Calculated properties

formula & symmetry & functional & theoretical band gap [eV] & expt. \\
\hline
CeThO$_{4}$ & P4/mmm & HSE & 3.25 & - \\
chalcopyrite zinc germanium diphosphide & - & HSE & 1.87 & band gap = 2.2 eV (chalcopyrite, 298 K) \\
Ba3P2F4 & C222 & HSE & 1.30 & - \\
Na$_{2}$Be$_{2}$Ni$_{7}$ScAl$_{12}$O$_{36}$ & Pm & r²SCAN & 0.98 & - \\
zinc pyrovanadate & P-1 & HSE & 4.32 & - \\
ZnAl$_{2}$SnO$_{6}$ & P-1 & r2SCAN+rVV10 & 3.12 & - \\
antifluorite rubidium(I) oxide & - & r²SCAN & 1.82 & - \\
ZrIBr & P31m & DD-RSH-CAM with spin-orbit coupling & 1.43 & - \\
MnTi$_{2}$GeO$_{6}$ & P-31m & r2SCAN+U & 0.98 & - \\
LiNi$_{2}$Fe$_{2}$ScO$_{4}$(BO$_{3}$)$_{2}$ & Pbam & r2SCAN+U & 1.66 & - \\
Cs2Au2CdBi2 & C2/m & r2SCANh & 1.87 & - \\
Bi$_{2}$Sb$_{2}$Se$_{3}$ & R-3m & optB86b-vdW & 0.00 & - \\
Ba$_{2}$SrGe$_{2}$ & P2$_{1}$/c & r²SCAN & 0.00 & - \\
Bi$_{2}$SbTe$_{5}$ & P-3m1 & r2SCAN+rVV10 & 0.49 & - \\
YAl$_{3}$O$_{6}$ & Pmc2$_{1}$ & HSE & 6.16 & - \\
copper metagermanate & P2$_{1}$/c & r2SCAN+U & 1.92 & CuGeO3 (Pmma): optical gap = 3.5 eV (roughly, at an unstated temperature, from the absorption edge) \\